Formula; Space group; Case; Method; Remark; Result; lab value
Mg3SSeTe; No. 156; -; PET-OMat-S+D3(BJ) (machine-learned potential); without LO-TO splitting; highest zone-center phonon 377 cm-1; -
YScAl2O6; No. 164; -; DFT-PBE; -; volume 11 Å³/atom; -
Mn20Al3B6; No. 225; -; DFT-PBE; -; largest spin moment on one atom 1.240 μB; -
Pb2TiReO6; No. 225; -; DFT-PBE; doubtful; density of states within about 0.2 eV of the Fermi level 0.441 states/eV per atom; -
ordered SnS1.25Se0.75; No. 8; -; MACE-MPA-0+D3(BJ) (machine-learned potential); -; bulk modulus 36 GPa; -
HfScW2Mo2; No. 44; -; PET-MAD-S 1.6 (machine-learned potential); -; "shear modulus (Hill average) 80.74 GPa; Young's modulus (Hill average) 208.1 GPa; Poisson's ratio (Hill average) 0.288; longitudinal speed of sound in a polycrystal 4.776 km/s; transverse speed of sound in a polycrystal 2.604 km/s; elastic Debye temperature 328.7 K"; -
wurtzite GaN; -; -; DFT-PBEsol; -; elastic Debye temperature 616.4 K; Debye temperature = 600 K (298 K)
TiTa3C4; No. 156; -; DFT (LDA); -; "density 9.956 g/cm³; mean distance to the nearest neighbour 2.040 Å; lattice constant a 3.388 Å; lattice constant c 10.72 Å; mean distance from the Ta site to its 4 nearest neighbours 2.059 Å"; -
Cu2InScO4; No. 164; in the Cu2InAlO4 lattice; SevenNet-0 (machine-learned potential); without LO-TO splitting; highest zone-center phonon 766 cm-1; -
CuScF4; No. 166; in the CuTlF4 lattice; DFT-PBEsol; -; "mean distance to the nearest neighbour 2.158 Å; mean distance from the Sc site to its 8 nearest neighbours 2.252 Å"; -
Ba2ZrTiO6; P4/mmm; +1.5% uniaxial strain along [110]; r²SCANh; -; computed band gap 2.9 eV; unstrained Ba2ZrTiO6 (alloy, Pm-3m): band gap = 3.3 eV (diffuse reflectance)
SrZrO3; No. 160; in the SrTiO3 lattice; DFT-HSE06; -; computed band gap 5.4 eV; -
orthorhombic perovskite KNbO3; -; starting from the Amm2 structure; DFT-PBEsol; -; computed band gap 1.7 eV; -
In3Ga2AlN6; P3m1; -3% uniaxial strain along [11-20]; DFT-PBEsol; -; "energy relative to the unstrained cell 7.801 meV/atom; uniaxial stress, positive in tension -6.220 GPa"; -
ZB GaAs; -; -1.5% (001) biaxial strain; GFN1-xTB (tight binding); -; volume 24 Å³/atom; unstrained GaAs (F-43m): volume = 22.59 Å³/atom (diffraction)
ordered InP0.5As0.5; No. 8; +1.6% (001) biaxial strain; DFT-HSE06; doubtful: the step to a band edge, which was taken from another method's bands, may not hold here; computed smallest direct gap 0.544 eV; -